How well do first-principles methods describe C9H8O2S (P21)?

Volume. Calculations give 10.02 Å³/atom with r2SCAN+rVV10. In the lab it is 10.95 Å³/atom (293 K, diffraction).